Calculated properties

Formula	Space group	System	Method	Remark	High-frequency dielectric constant	observed
corundum-type chromium(III) oxide	-	-	HSE06	-	5.25	electronic permittivity 6.5 (from n squared)
orthorhombic indium(I) bromide	Cmcm	r2SCAN+rVV10 optimized structure	r²SCAN with spin-orbit coupling	by independent particles and with the shift to HSE06's gap	7.42	electronic permittivity 6.5
NaCl-type rubidium iodide	-	r2SCAN+rVV10 optimized structure	r²SCAN+rVV10 with independent particles and r²SCAN+rVV10's gap	-	2.99	electronic permittivity 2.6 (square of refractive index)
DyFeO3	Pnma	-	RPBE	-	9.92	-
LiCuVO4	Imma	-	PBE0	-	4.10	-
CdCl2-type NiCl2	R-3m	on the r2SCAN+U+rVV10 structure	r²SCAN+U+rVV10 with independent particles and G0W0's gap	-	3.68	-
AlSb	F-43m	on the r2SCAN+rVV10 structure	r²SCAN+rVV10 with independent particles and HSE06's gap	-	10.0	electronic permittivity 10.2 (optical dielectric constant)
tetragonal HgIn₂Te₄	I-42m	-	RPBE	-	10.5	electronic permittivity 8.57 (defect stannite, single crystal, in the basal plane, 300 K, infrared reflectivity)
cubic boron nitride	F-43m	r2SCAN-optimized structure	PBEsol	on the structure from r²SCAN	4.64	electronic permittivity 4.5 (zincblende)
KIO4	I41/a	-	HSE06+D3	-	2.56	-
delafossite CuAlO2	R-3m	on the r2SCAN+rVV10 structure	r2SCAN	-	5.27	electronic permittivity 5.1 (single crystal, in the basal plane, fit to refractive-index dispersion from interference fringes)
monoclinic lithium carbonate	-	-	r2SCAN	-	2.34	-